At the PET-OMat-S (machine-learned potential) level, trigonal La1 P2 Pt2 Sr1 (P3̄m1, trigonal) (biaxial ε∥ = +2%, (0001) plane) shows a mean atomic volume of 22.3 Å3/atom.
According to PBEsol, tetragonal Ag4 Al1 Ca5 (P4/mmm, tetragonal) has a mean atomic volume of 24.3 Å3/atom.
At the HSE06 level, tetragonal Al1 Mo1 (I4₁/amd, tetragonal) shows a mean atomic volume of 14.7 Å3/atom.
At the PBEsol level, cubic Mg1 O1 Zn3 (Pm3̄m, cubic) shows a mean atomic volume of 15.2 Å3/atom.
At the HSE06 level, tetragonal Ni4 Zr3 (I4/mmm, tetragonal) shows a mean atomic volume of 15.5 Å3/atom.
At the PET-OMat-S (machine-learned potential) level, Ru2Ir9Co (P4/mmm) (-2.4% biaxial strain in the (001) plane) shows a mean atomic volume of 13.7 Å3/atom.
According to PET-OMat-S (machine-learned potential), tetragonal Cu2 Fe1 Ga1 (P4/mmm, tetragonal) has a mean atomic volume of 12.3 Å3/atom.
According to MACE-MPA-0 (machine-learned potential), tetragonal In3 V4 W1 (P4/mmm, tetragonal) has a mean atomic volume of 17.4 Å3/atom.
According to TM, tetragonal Mn2 Ru1 V1 (P4/mmm, tetragonal) (remark: not the ground state; doubtful) has a mean atomic volume of 12.5 Å3/atom.
At the MACE-MPA-0 (machine-learned potential) level, rhombohedral Cu1 In1 O6 Si2 (R3, rhombohedral) shows a mean atomic volume of 10.2 Å3/atom.
At the LDA level, KCNS (Pbcm) (+1% uniaxial strain along [100]) shows a mean atomic volume of 18.6 Å3/atom. Experiment gives unstrained KCNS (Pbcm) a volume of 20.93 Å³/atom (diffraction).
According to EAM (force field), tetragonal Al8 Au1 (I4/mmm, tetragonal) (biaxial ε∥ = +1.5%, (100) plane) has a mean atomic volume of 17.0 Å3/atom.
At the r²SCAN level, monoclinic Al2 S1 Se3 Tl2 (Pm, monoclinic) shows a mean atomic volume of 30.0 Å3/atom.
According to r2SCAN+rVV10, orthorhombic Fe3 Ni1 O6 (Cmmm, orthorhombic) (remark: not the ground state) has a mean atomic volume of 9.3 Å3/atom.
According to PBEsol, monoclinic O8 P2 Ti1 Zn1 (C2/m, monoclinic) has a mean atomic volume of 11.4 Å3/atom.
According to PET-OMat-S (machine-learned potential), orthorhombic Cd1 K1 S4 Sn1 Tl1 (I222, orthorhombic) has a mean atomic volume of 27.1 Å3/atom.